{"compound": "IrVO₄", "space_group": "I4₁md, no. 109", "system": "double counting: following, bands: r2scan, kelvin: 600", "method": "r²SCAN+DMFT at 600 K, paramagnetic", "paramagnetic DMFT band gap [eV]": 0.0, "max. long-lived local moment m_z (DMFT, PM phase) [μB]": 0.10, "max. local √⟨m_z²⟩ (DMFT) [μB]": 1.53}
{"compound": "CuAl2-type iron digermanide", "system": "double counting: fixed, bands: pbesol, kelvin: 600", "method": "PBEsol+DMFT at 600 K with a fixed double counting, paramagnetic", "paramagnetic DMFT band gap [eV]": 0.0, "DMFT quasiparticle mass enhancement m*/m_b": 2.65, "Sommerfeld parameter γ per f.u. in dynamical mean-field theory (DMFT) [mJ/(mol K²)]": 33.1, "max. long-lived local moment m_z (DMFT, PM phase) [μB]": 0.93, "max. local √⟨m_z²⟩ (DMFT) [μB]": 1.90, "experimental value": "FeGe2 (I4/mcm): band gap = 0 eV (metallic, no gap)"}
{"compound": "Ni₃Pd₅", "space_group": "Im3̄m, no. 229", "system": "double counting: fixed, bands: r2scan, kelvin: 600", "method": "r²SCAN+DMFT at 600 K with a fixed double counting, paramagnetic", "paramagnetic DMFT band gap [eV]": 0.0, "max. long-lived local moment m_z (DMFT, PM phase) [μB]": 0.56, "max. local √⟨m_z²⟩ (DMFT) [μB]": 1.05}
{"compound": "TiMo₂Fe₂Ru₄Zn₂Sb", "space_group": "I4/mmm, no. 139", "system": "double counting: fixed, bands: pbesol, kelvin: 600", "method": "PBEsol+DMFT at 600 K with a fixed double counting, paramagnetic", "paramagnetic DMFT band gap [eV]": 0.0, "DMFT quasiparticle mass enhancement m*/m_b": 1.65, "Sommerfeld parameter γ per f.u. in dynamical mean-field theory (DMFT) [mJ/(mol K²)]": 25.9, "max. long-lived local moment m_z (DMFT, PM phase) [μB]": 0.56, "max. local √⟨m_z²⟩ (DMFT) [μB]": 1.86}
{"compound": "FeRh3Bi12", "space_group": "R-3", "system": "double counting: fixed, bands: r2scan, kelvin: 600", "method": "r²SCAN+DMFT at 600 K with a fixed double counting, paramagnetic", "paramagnetic DMFT band gap [eV]": 0.0, "max. long-lived local moment m_z (DMFT, PM phase) [μB]": 1.03, "max. local √⟨m_z²⟩ (DMFT) [μB]": 1.87}
{"compound": "In₄Os₃TcO₁₄", "space_group": "R3̄m, no. 166", "system": "double counting: following, bands: r2scan, kelvin: 600", "method": "r²SCAN+DMFT at 600 K, paramagnetic", "paramagnetic DMFT band gap [eV]": 0.0, "long-time μ_loc (DMFT) [μB]": 2.58, "instantaneous on-site magnetic moment m_inst (DMFT) [μB]": 2.84}
{"compound": "Ni₃InN", "space_group": "Pm3̄m, no. 221", "system": "double counting: fixed, bands: r2scan, kelvin: 600", "method": "r²SCAN+DMFT at 600 K with a fixed double counting, paramagnetic", "paramagnetic DMFT band gap [eV]": 0.0, "DMFT quasiparticle mass enhancement m*/m_b": 1.30, "Sommerfeld parameter γ per f.u. in dynamical mean-field theory (DMFT) [mJ/(mol K²)]": 3.6, "max. long-lived local moment m_z (DMFT, PM phase) [μB]": 0.03, "max. local √⟨m_z²⟩ (DMFT) [μB]": 1.01}
{"compound": "Ti₅VCrBi", "space_group": "Pmm2, no. 25", "system": "double counting: fixed, bands: pbesol, kelvin: 300", "method": "PBEsol+DMFT at 300 K with a fixed double counting, paramagnetic", "paramagnetic DMFT band gap [eV]": 0.0, "DMFT quasiparticle mass enhancement m*/m_b": 1.99, "Sommerfeld parameter γ per f.u. in dynamical mean-field theory (DMFT) [mJ/(mol K²)]": 72.9, "max. long-lived local moment m_z (DMFT, PM phase) [μB]": 1.58, "max. local √⟨m_z²⟩ (DMFT) [μB]": 2.77}